TaMoCo8Al2 (P3m1); SevenNet-l3i5 (machine-learned potential); shear modulus (Hill average) 58.73 GPa; Young's modulus (Hill average) 160.6 GPa; elastic constant C11 309.4 GPa; elastic constant C12 154.9 GPa; elastic constant C13 146.7 GPa; elastic constant C33 303.8 GPa
Zr3Nb2C4 (C2/m); PET-MAD-S 1.6 (machine-learned potential); shear modulus (Hill average) 137.3 GPa; Young's modulus (Hill average) 332.8 GPa; Poisson's ratio (Hill average) 0.212; longitudinal speed of sound in a polycrystal 7.397 km/s; transverse speed of sound in a polycrystal 4.471 km/s; elastic Debye temperature 615.9 K
CdMg3S3Se (Amm2); PET-MAD-S 1.6 (machine-learned potential); shear modulus (Hill average) 18.95 GPa; Young's modulus (Hill average) 51.07 GPa; Poisson's ratio (Hill average) 0.348; longitudinal speed of sound in a polycrystal 5.122 km/s; transverse speed of sound in a polycrystal 2.474 km/s; elastic Debye temperature 286.4 K
InGa2Al3P6 (P3m1); PET-OMat-S (machine-learned potential); shear modulus (Hill average) 43.21 GPa; Young's modulus (Hill average) 108.7 GPa; elastic constant C11 135.7 GPa; elastic constant C12 50.04 GPa; elastic constant C13 35.34 GPa; elastic constant C33 160.9 GPa
Ti3Mo2Cu (P-3m1); MACE-MPA-0 (machine-learned potential); shear modulus (Hill average) 47.31 GPa; Young's modulus (Hill average) 127.8 GPa; elastic constant C11 199.4 GPa; elastic constant C12 123.2 GPa; elastic constant C13 101.1 GPa; elastic constant C33 238.1 GPa
RbCuF6 (R-3); r²SCAN; shear modulus (Hill average) 7.15 GPa; Young's modulus (Hill average) 19.11 GPa; elastic constant C11 34.94 GPa; elastic constant C12 13.53 GPa; elastic constant C13 8.03 GPa; elastic constant C33 46.43 GPa
NpSe (Pm-3m); MACE-MPA-0 (machine-learned potential); shear modulus (Hill average) 34.47 GPa; Young's modulus (Hill average) 91.63 GPa; elastic constant C11 142.3 GPa; elastic constant C12 62.88 GPa; elastic constant C44 31.35 GPa; Poisson's ratio (Hill average) 0.329
rock-salt strontium oxide; rigid-ion Morse (force field); shear modulus (Hill average) 41.56 GPa; Young's modulus (Hill average) 105.5 GPa; elastic constant C11 171.5 GPa; elastic constant C12 28.42 GPa; elastic constant C44 28.41 GPa; Poisson's ratio (Hill average) 0.269; vs lab value: shear modulus = 59 GPa (rocksalt), Young's modulus = 143 GPa (cubic, polycrystal, 293 K, isotropic average from single-crystal data), C11 = 160.1 GPa (rock salt, single crystal), C12 = 45 GPa (NaCl type, single crystal, 298 K), C44 = 59.3 GPa (single crystal, 240 K), Poisson's ratio = 0.21
Cd2Zn2Se3Te (C2); Stillinger-Weber (force field); shear modulus (Hill average) 30.12 GPa; Young's modulus (Hill average) 77.48 GPa; Poisson's ratio (Hill average) 0.286; longitudinal speed of sound in a polycrystal 4.230 km/s; transverse speed of sound in a polycrystal 2.315 km/s; elastic Debye temperature 257.5 K
TaMo2 (P63/mmc); MACE-MPA-0 (machine-learned potential); shear modulus (Hill average) 52.09 GPa; Young's modulus (Hill average) 145.1 GPa; elastic constant C11 310.5 GPa; elastic constant C12 187.5 GPa; elastic constant C13 180.2 GPa; elastic constant C33 310.8 GPa
CoPdNi (Imm2); MACE-MPA-0 (machine-learned potential); shear modulus (Hill average) 79.09 GPa; Young's modulus (Hill average) 207.1 GPa; Poisson's ratio (Hill average) 0.309; longitudinal speed of sound in a polycrystal 5.399 km/s; transverse speed of sound in a polycrystal 2.839 km/s; elastic Debye temperature 405.8 K
KTlCl2 (R-3m); SevenNet-0 (machine-learned potential); shear modulus (Hill average) 6.93 GPa; Young's modulus (Hill average) 18.35 GPa; elastic constant C11 27.58 GPa; elastic constant C12 12.38 GPa; elastic constant C13 13.97 GPa; elastic constant C33 21.32 GPa
Mn2Ni5Co (P3m1); SevenNet-l3i5 (machine-learned potential); shear modulus (Hill average) 95.79 GPa; Young's modulus (Hill average) 258.4 GPa; elastic constant C11 438.3 GPa; elastic constant C12 247.4 GPa; elastic constant C13 191.6 GPa; elastic constant C33 430.2 GPa
CrRh2Pb (I4/mmm); MACE-MPA-0 (machine-learned potential); shear modulus (Hill average) 45.51 GPa; Young's modulus (Hill average) 123.5 GPa; highest zone-centre vibration of the computed cell 186.2 cm⁻¹; Poisson's ratio (Hill average) 0.357; longitudinal speed of sound in a polycrystal 4.176 km/s; transverse speed of sound in a polycrystal 1.969 km/s
SnGe3Si10 (R3m); PET-MAD-S 1.6 (machine-learned potential); shear modulus (Hill average) 47.70 GPa; Young's modulus (Hill average) 119.1 GPa; elastic constant C11 148.6 GPa; elastic constant C12 47.81 GPa; elastic constant C13 38.58 GPa; elastic constant C33 164.5 GPa
TaVW2C3 (R3m); PET-OMat-S (machine-learned potential); shear modulus (Hill average) 82.70 GPa; Young's modulus (Hill average) 226.3 GPa; elastic constant C11 485.9 GPa; elastic constant C12 170.6 GPa; elastic constant C13 206.8 GPa; elastic constant C33 432.6 GPa
Gd2S3-type Sc2O3 (Pnma); GGA-PBEsol; shear modulus (Hill average) 81.70 GPa; Young's modulus (Hill average) 214.0 GPa; Poisson's ratio (Hill average) 0.309; longitudinal speed of sound in a polycrystal 8.116 km/s; transverse speed of sound in a polycrystal 4.263 km/s; vs lab value: Sc2O3 (Ia-3): shear modulus = 90.5 GPa (on a polycrystal), Poisson's ratio = 0.288 (polycrystal, 99.8% dense, ultrasonic pulse-echo), longitudinal speed of sound = 8.803 km/s (polycrystal, 99.8% dense, ultrasonic pulse-echo), transverse speed of sound = 4.8 km/s (at room temperature, by ultrasonic pulse-echo, on a polycrystal); Sc2O3 (cubic, Ia-3): Young's modulus = 220 GPa (293 K)
Na5PO4Te (P4/nmm); BEEF-vdW; shear modulus (Hill average) 19.47 GPa; Young's modulus (Hill average) 49.69 GPa; elastic constant C11 56.91 GPa; elastic constant C12 31.81 GPa; elastic constant C13 27.39 GPa
TiV2N (P4/nmm), constrained to the ZrV2N lattice; PET-OMat-S (machine-learned potential); shear modulus (Hill average) 57.72 GPa; Young's modulus (Hill average) 151.6 GPa; elastic constant C11 216.8 GPa; elastic constant C12 65.12 GPa; elastic constant C13 103.2 GPa; elastic constant C33 254.9 GPa
KNiCl3 (Pm-3m), on the lattice of KHgCl3; HSE; shear modulus (Hill average) 8.38 GPa; Young's modulus (Hill average) 19.78 GPa; elastic constant C11 15.16 GPa; elastic constant C12 7.87 GPa; elastic constant C44 14.48 GPa; largest spin moment on one atom 1.821 μB
Sc2TiInO6 (R3); MACE-MPA-0 (machine-learned potential); shear modulus (Hill average) 62.28 GPa; Young's modulus (Hill average) 164.9 GPa; elastic constant C11 247.1 GPa; elastic constant C12 127.2 GPa; elastic constant C13 107.6 GPa; elastic constant C33 231.9 GPa
ScAgZnAl (F-43m); MACE-MPA-0 (machine-learned potential); shear modulus (Hill average) 28.10 GPa; Young's modulus (Hill average) 75.88 GPa; elastic constant C11 99.87 GPa; elastic constant C12 76.75 GPa; elastic constant C44 50.16 GPa; Poisson's ratio (Hill average) 0.350
ordered CdS0.25Te0.75 (P3m1); r²SCAN; shear modulus (Hill average) 14.01 GPa; Young's modulus (Hill average) 37.94 GPa; elastic constant C11 62.28 GPa; elastic constant C12 35.33 GPa; elastic constant C13 29.94 GPa
TiZr3S6Se2 (R-3m); MACE-MPA-0+D3(BJ) (machine-learned potential); shear modulus (Hill average) 26.38 GPa; Young's modulus (Hill average) 66.60 GPa; elastic constant C11 80.04 GPa; elastic constant C12 26.61 GPa; elastic constant C13 27.27 GPa; elastic constant C33 100.1 GPa
Fe2Pd5 (Immm); EAM (force field); shear modulus (Hill average) 55.37 GPa; Young's modulus (Hill average) 151.7 GPa; Poisson's ratio (Hill average) 0.370; longitudinal speed of sound in a polycrystal 4.940 km/s; transverse speed of sound in a polycrystal 2.245 km/s; elastic Debye temperature 313.4 K
MgBi2O6 (P-31m); PBEsol+D3; shear modulus (Hill average) 46.45 GPa; Young's modulus (Hill average) 121.9 GPa; elastic constant C11 210.2 GPa; elastic constant C12 113.8 GPa; elastic constant C13 74.90 GPa; elastic constant C33 108.6 GPa
Cd3Zn2Se4Te (Imm2); Stillinger-Weber (force field); shear modulus (Hill average) 28.99 GPa; Young's modulus (Hill average) 74.82 GPa; Poisson's ratio (Hill average) 0.290; longitudinal speed of sound in a polycrystal 4.158 km/s; transverse speed of sound in a polycrystal 2.260 km/s; elastic Debye temperature 251.3 K
Mg6S5Se (C2/m); MACE-MPA-0 (machine-learned potential); shear modulus (Hill average) 47.86 GPa; Young's modulus (Hill average) 117.7 GPa; Poisson's ratio (Hill average) 0.230; longitudinal speed of sound in a polycrystal 6.830 km/s; transverse speed of sound in a polycrystal 4.047 km/s; elastic Debye temperature 507.0 K
Cu2GaBSe4 (Ama2); PET-MAD-S 1.6 (machine-learned potential); shear modulus (Hill average) 34.50 GPa; Young's modulus (Hill average) 89.41 GPa; Poisson's ratio (Hill average) 0.296; longitudinal speed of sound in a polycrystal 4.613 km/s; transverse speed of sound in a polycrystal 2.483 km/s; elastic Debye temperature 307.0 K
CdAuF5 (P-1); SevenNet-0 (machine-learned potential); shear modulus (Hill average) 10.96 GPa; Young's modulus (Hill average) 28.05 GPa; Poisson's ratio (Hill average) 0.280; longitudinal speed of sound in a polycrystal 2.567 km/s; transverse speed of sound in a polycrystal 1.419 km/s; elastic Debye temperature 180.9 K
Mo2RuCo3 (R-3m); PET-OMat-S (machine-learned potential); shear modulus (Hill average) 118.0 GPa; Young's modulus (Hill average) 302.9 GPa; elastic constant C11 388.5 GPa; elastic constant C12 149.9 GPa; elastic constant C13 155.9 GPa; elastic constant C33 400.7 GPa
Al2B3N5 (I-4m2); GGA-PBEsol; shear modulus (Hill average) 206.9 GPa; Young's modulus (Hill average) 501.7 GPa; elastic constant C11 640.8 GPa; elastic constant C12 40.92 GPa; elastic constant C13 170.2 GPa